Simulation summary

When orthorhombic Mo4N3 (Imm2) is calculated with r²SCAN, the V/N is 10.9 Å3/atom.
When Ca2Cu9Au (Pmmm) is calculated with r²SCAN, the V/N is 15.2 Å3/atom.
When Na4Al4Ge12Si7 (I-43m) is calculated with r²SCAN, the V/N is 21.6 Å3/atom.
When Sb4TeSe5 (R-3m) is calculated with r2SCAN+rVV10, the V/N is 28.1 Å3/atom.
We ran HSE06 on triclinic Rb3As4OCl6F7 (P1) and found that its V/N is 27.7 Å3/atom.
We ran r²SCAN on monoclinic Al2Mg4Te7 (P21) and found that its V/N is 33.5 Å3/atom.
When monoclinic FePO4 (P21/c) is calculated with r2SCAN+U, the V/N is 13.9 Å3/atom. Experimentally, it has a volume of 13.69 Å³/atom (295 K, diffraction).
When orthorhombic CuBSe2 (Pna21) is calculated with HSE06, the V/N is 17.0 Å3/atom.
We ran r2SCAN+rVV10 on rhombohedral Sn4NaK3O6 (R3) and found that its V/N is 19.3 Å3/atom.
When tetragonal VGaO4 (I-4) is calculated with r²SCAN, the V/N is 19.4 Å3/atom.
When monoclinic Ir3LiO8 (C2/m) is calculated with r²SCAN, the V/N is 10.4 Å3/atom.
We ran r2SCAN+U on tetragonal NiMgO2 (P42/mmc) and found that its V/N is 9.2 Å3/atom.